Simulation summary

Compound & Symmetry & System & lab value & Functional & Remark & Result \\
\hline
wurtzite BN (10$\bar{1}$0) & - & 6.6 Å thick & - & PET-OMat-S (machine-learned potential) & - & surface energy -0.58 J/m² \\
rhombohedral ordered Cd$_{0.5}$Zn$_{0.5}$SnO$_{3}$ & R3, No. 146 & - & - & PBEsol & - & lattice constant a 5.415 Å; lattice constant c 14.41 Å; density 6.957 g/cm³; mean distance to the nearest neighbour 2.065 Å; mean distance from Sn to its 6 nearest neighbours 2.092 Å \\
B3 AlP (110) & - & 15.5 Å thick & - & r²SCAN & - & electron affinity 4.38 eV \\
hexagonal HfMoN$_{2}$ (11$\bar{2}$0) & P$\bar{6}$m2, No. 187 & 8.9 Å thick & - & PBE & doubtful: it includes the strain energy of another functional's geometry & surface energy 1.41 J/m² \\
B1 InN & - & - & InN (phase not stated): band gap = 0.7 eV (approximate, revised value) & optB86b-vdW & doubtful: so small a gap may close between the k-points & theoretical band gap 0.02 eV \\
β-N$_{4}$Si$_{3}$ (0001) & - & 4.4 Å thick & N4Si3 (amorphous): electron affinity = 2.1 eV & r²SCAN & - & electron affinity 4.44 eV \\
monoclinic AlGaO$_{3}$ & - & Zn incorporated on the Al sublattice, x_Zn = 25% & - & PBE+D3(BJ) & - & net spin moment of the cell 1 μB; largest spin moment on one atom 0.129 μB \\
orthorhombic IrRu$_{3}$ (100) & Imm2, No. 44 & 5.4 Å thick & - & PBEsol & - & mean distance to the nearest neighbour 2.534 Å; distance between the film's outermost nuclei 3.843 Å; shortest distance between two atoms 2.514 Å \\
LaAlO3 & Imma & neutral H interstitial, 40-atom cell, from the pure elements & - & r²SCAN & doubtful: it includes the strain energy of another functional's geometry & formation energy 3.69 eV \\
rock-salt NaCl & Fm-3m & - & band gap = 8.75 eV (rock salt, mostly low-temperature values) & SCAN & - & theoretical smallest direct gap 5.974 eV \\
greenockite (CdS) & - & (11$\bar{2}$0) slab, 10.3 Å thick & CdS (P63mc): electron affinity = 4.5 eV (approximate value) & LDA & - & electron affinity 4.55 eV \\
orthorhombic B$_{2}$FeNi (100) & Pmn2$_{1}$, No. 31 & 7.7 Å thick & - & PBEsol & doubtful & density of states within about 0.2 eV of the Fermi level 0.460 states/eV per atom \\
In2GaAs3 & I-4m2 & (100) surface, 6.2 Å film & - & LDA & doubtful: the gap is so narrow that the bands may be crossed or inverted & theoretical smallest direct gap 0.652 eV \\
trigonal Mg$_{3}$N$_{6}$Si$_{2}$Sn & P31m, No. 157 & - & - & PBE & - & volume 12.0 Å³ per atom \\
cubic LiPZn (110) & F$\bar{4}$3m, No. 216 & 6.1 Å thick & - & r²SCAN+D3(BJ) & - & surface energy 0.93 J/m² \\
monoclinic NbS$_{3}$SeSn & Cm, No. 8 & two-dimensional crystal, 2 monolayers & - & r²SCAN+SOC & - & work function 5.62 eV \\
AlGaP2 & Pmmn & (001) surface, 21.6 Å film & - & PBEsol & - & density of states within about 0.2 eV of the Fermi level 0.391 states/eV per atom \\
L12-ordered Fe$_{3}$Pt (111) & - & 4.2 Å thick & - & WC & - & theoretical band gap 0.00 eV \\
monoclinic GePdPtSi (001) & P2$_{1}$/m, No. 11 & 12.2 Å thick & - & PBEsol & - & mean distance to the nearest neighbour 2.429 Å; distance between the film's outermost nuclei 11.21 Å; shortest distance between two atoms 2.380 Å \\
hexagonal Ga$_{2}$Y & P6/mmm, No. 191 & neutral Ga-on-Y antisite defect, 24-atom simulation cell & - & PBE & - & density of states within about 0.4 eV of the Fermi level 0.464 states/eV per atom \\
ZrSn3Se8 & - & sheet & - & HSE06 & - & theoretical band gap 0.88 eV \\
ZrSnN2Cl2 & C2/m & sheet, 2 layers & - & optB88-vdW & - & electron affinity 6.19 eV \\
9R Li & - & - & band gap = 0 eV (a metal, no gap) & r²SCAN & - & theoretical band gap 0.00 eV \\
rhombohedral ordered YSc$_{0.5}$In$_{0.5}$N$_{2}$ (11$\bar{2}$0) & R$\bar{3}$m, No. 166 & 5.1 Å thick & - & PBE & - & electron affinity 3.00 eV \\